Compound, Symmetry, Case, Method, Remark, Result, experiment
ZrNi6Al, No. 123, "+3% (110) biaxial strain, out-of-plane dimension fixed", r²SCAN-L, -, density of states within about 0.2 eV of the Fermi energy 0.802 states/eV per atom, -
SnWMoS6, No. 8, +1% [010] uniaxial strain, rVV10, without LO-TO splitting, maximum zone-center phonon frequency (no LO-TO splitting) 395 cm^-1, -
Y2Ru3Ni, R-3m, -, GGA-PBEsol, -, volume 17 Å^3/atom, -
InAl5AsSb5, No. 156, under 6 GPa, HSE06, -, calculated smallest valence-to-conduction band gap at the same k-point 1.502 eV, -
Co, Pm-3n, -, HSE06, -, calculated bandgap 0.0 eV, "Co (P63/mmc): band gap 0 eV (a metal, no gap)"
Cu2Se, No. 96, -, HSE06, doubtful: it relaxed to a cell whose proportions differ from the given one's by over 8%, volume 17 Å^3/atom, Cu2Se (F-43m): volume 16.60 Å³/atom (diffraction)
CsClF6, No. 166, +1% [11-20] uniaxial strain, LDA, -, "strain energy 0.072 meV per atom; uniaxial stress (+ tensile, − compressive) 0.192 GPa", -
Ti4GaGeN2, No. 187, -, r²SCAN+D3(BJ)-ATM, -, density of states within about 0.2 eV of the Fermi energy 0.449 states/eV per atom, -
ZrAuZn2, No. 225, lattice fixed to that of TiAuZn2, SCAN+rVV10, -, calculated bandgap 0.0 eV, -
IrCu3, No. 194, -, r²SCAN, -, theoretical density 12.97 g/cm3; average nearest-neighbor distance ⟨dNN⟩ 2.575 Å; lattice constant a 5.190 Å; lattice parameter c 4.201 Å; average nearest-neighbor distance at the 12-coordinate Ir site 2.592 Å, -
W2Ti2CuAl3, No. 99, -, GGA-PBEsol, -, second-order elastic constant C33 237.9 GPa; second-order elastic constant C44 66.77 GPa; Poisson's ratio (Hill) 0.353, -
Sr2InO3F, P4/nmm, -, HISS, -, calculated smallest valence-to-conduction band gap at the same k-point 5.628 eV; harmonic mean of the directional hole effective masses 0.750 mₑ; modulus of rigidity (Hill average) 33.87 GPa; Hill-averaged Young's modulus 91.91 GPa; second-order elastic constant C11 161.1 GPa; second-order elastic constant C12 94.75 GPa, -
Al2Ga2Sb3As, No. 156, -, LDA, -, modulus of rigidity (Hill average) 32.17 GPa; Hill-averaged Young's modulus 81.74 GPa; second-order elastic constant C11 106.4 GPa; second-order elastic constant C12 41.64 GPa; second-order elastic constant C13 28.38 GPa; second-order elastic constant C33 125.0 GPa, -
Pt3Pd2Cu, No. 164, -, EAM (force field), -, lowest ω_opt(Γ) (< 0 if imaginary) 39.97 cm^-1, -
MgAg2SiSe4, No. 31, -, GGA-PBEsol, -, incompressibility 51 GPa, -
Pd5GaP, No. 123, -, r²SCAN+rVV10+SOC, -, volume 15 Å^3/atom, -
SnPtS4, P-3m1, -, r²SCAN+D3(BJ), -, ΔEf -0.5 eV atom⁻¹, -
Sc2RuCo, No. 123, -, GGA-PBEsol, -, ΔEf -0.4 eV atom⁻¹, -
NaAlSiO4, I-4, -, WC, -, ΔEf -2.7 eV atom⁻¹, NaAlSiO4 (phase not stated): formation enthalpy -2094.7 kJ/mol (298 K)
NbVRuC, No. 164, -, rMS-RPBEl, -, density of states within about 0.2 eV of the Fermi energy 0.725 states/eV per atom, -
KAg2Cu3P2, No. 166, -, PET-OMAD-S (machine-learned potential), -, "second-order elastic constant C44 18.78 GPa; Poisson's ratio (Hill) 0.228; speed of sound (longitudinal, polycrystalline) 3.188 km/s; polycrystalline shear wave velocity 1.893 km/s; Debye temperature derived from elastic moduli 235.5 K", -
PtCuAl, No. 164, -, SevenNet-0 (machine-learned potential), -, second-order elastic constant C11 205.2 GPa; second-order elastic constant C12 155.0 GPa; second-order elastic constant C13 116.9 GPa; second-order elastic constant C33 214.0 GPa; second-order elastic constant C44 13.26 GPa, -
Ge3Si11, R3m, -, LDA, -, calculated bandgap 0.4 eV, -
B3PAsSb, No. 8, -, optPBE-vdW, -, ΔEf 0.0 eV atom⁻¹, -
TiPdNi2Ge2, No. 99, -, r²SCAN, -, volume 14 Å^3/atom, -
high-temperature Ru2Ge3, -, -, GGA-PBEsol, without LO-TO splitting, maximum zone-center phonon frequency (no LO-TO splitting) 331 cm^-1, -
α-Ta, -, biaxially strained by -1% in the (111) plane, r²SCAN, -, basal-plane ρe-ph at room temperature 14.17 μΩ cm; c-axis electron-phonon resistivity at room temperature 14.08 μΩ cm; electron-phonon mass enhancement parameter λ 1.025; electronic mean free path at room temperature 3.379 nm, "unstrained Ta (Im-3m): resistivity 13.5 μΩ cm (bulk), resistivity 12.3 μΩ cm (293 K), electron–phonon coupling constant 0.73 (tunnelling)"
Te2SeSO8, No. 8, -, GGA-PBEsol, doubtful: the cell and its end members may not have kept one structure, energy relative to the composition-weighted average of TeSO4 and TeSeO4 in their Ima2 forms -1.038 meV per atom, -
La4Zn3Ga, R-3m, -, PET-OMAD-S (machine-learned potential), -, ΔEf -0.4 eV atom⁻¹, -
Hf2SbAsBi2, No. 99, -, GGA-PBEsol, -, volume 24 Å^3/atom, -
Ti2ZnSb3, No. 115, -, PBEsol+SOC, -, density of states within about 0.2 eV of the Fermi energy 0.666 states/eV per atom, -
Sc3InAl2N6, No. 164, -, LDA, -, ΔEf -1.6 eV atom⁻¹, -